First-principles data

1. TiTeSe2S2 (P-1, no. 2), same cell size and shape as HfTeSe2S2: r2SCAN+D3(BJ) lowest optical phonon frequency at Γ (imaginary shown as negative) -84.23 1/cm
2. LaCdAsO (P4/nmm, no. 129), same cell size and shape as LaZnAsO: r²SCAN lowest optical phonon frequency at Γ (imaginary shown as negative) 68.51 1/cm
3. VGe2 (I4/mmm): PET-MAD-S 1.6 (machine-learned potential) volume 14.3 A^3/atom
4. rhombohedral aluminum carbide (R-3m, no. 166): r²SCAN (remark: without LO-TO splitting) highest-frequency Γ mode without LO–TO splitting 884 1/cm; vs experiment: highest zone-centre phonon = 864 cm⁻¹ (the highest of six Raman-active modes, at room temperature, by Raman spectroscopy, on a powder)
5. MgYInCu (F-43m, no. 216), same cell size and shape as MgYAgCu: r²SCAN average nearest-neighbor distance 2.947 angstrom, ⟨dNN⟩ (In site, 8-fold coordination) 2.947 angstrom
6. ZnPbP2 (I-42d, no. 122): GAM Hill shear modulus 35.36 GPa, Hill Young's modulus EH 86.55 GPa, C11 83.94 GPa, C12 36.43 GPa, C13 35.93 GPa, C33 85.91 GPa
7. SrYSi (P4/nmm, no. 129), same cell size and shape as SrYGa: r²SCAN c-axis resistivity–mean free path product 26.28 10⁻¹⁶ Ω m²
8. TeO3 (R-3c), +3% uniaxial strain along [0001]: r²SCAN average transverse strain -1.253 %